Calculated properties

HSE06 run on ordered Ga0.5Al1.5O3 in #148 finished: calculated Eg = 6.9 eV [observed: Ga0.5Al1.5O3 (alloy, R-3c): band gap 7.88 eV (film, XPS energy-loss onset)]